crystal & space group & system & measured & theory & remark & result \\
\hline
NbRh & P2/m & pressure: 12 GPa & - & r²SCAN & without LO-TO splitting & maximum zone-center phonon frequency (no LO-TO splitting) 235 cm-1 \\
gamma''-NbNi$_{3}$ & - & -1% strain applied along the [001] axis & unstrained NbNi3 (I4/mmm): volume = 12.14 Å³/atom (diffraction) & HSE & - & volume 12 Å³/atom \\
TlCaRhI$_{6}$ & P312 & - & - & revPBE0 & - & second-order elastic constant C$_{33}$ 10.48 GPa; second-order elastic constant C$_{44}$ 3.41 GPa; Voigt-Reuss-Hill Poisson ratio ν$_{VRH}$ 0.319; isotropic aggregate V$_{P}$ 1.859 km/s; aggregate shear-wave velocity V$_{S}$ 0.959 km/s; Θ$_{D}$ (elastic) 90.28 K \\
ZnAl$_{2}$Se$_{4}$ & I-42m & - & - & PET-MAD-S 1.6 (machine-learned potential) & - & enthalpy of formation -1.0 eV/atom \\
CdAl$_{2}$GeN$_{4}$ & I-42m & - & - & GGA-PBEsol & - & enthalpy of formation -0.8 eV/atom \\
ordered Na$_{0.5}$Li$_{0.5}$TaS$_{2}$ & P-3m1 & -1.5% (0001) biaxial strain & - & mBEEF & - & volume 16 Å³/atom \\
CaSrGe & F-43m & - & - & LDA & - & theoretical E$_{gap}$ 0.4 eV \\
Ba$_{4}$Ag & Pm-3m & - & - & GGA-PBEsol & - & bulk modulus 14 GPa \\